Simulation summary

According to an estimate of Eu²⁺'s light (r²SCAN+U ΔSCF and a learned potential's force constants, scaled to measurement), Ca3Al2Si3O12 garnet has a Eu²⁺ 5d-4f PL energy (est.) of 1.60 eV.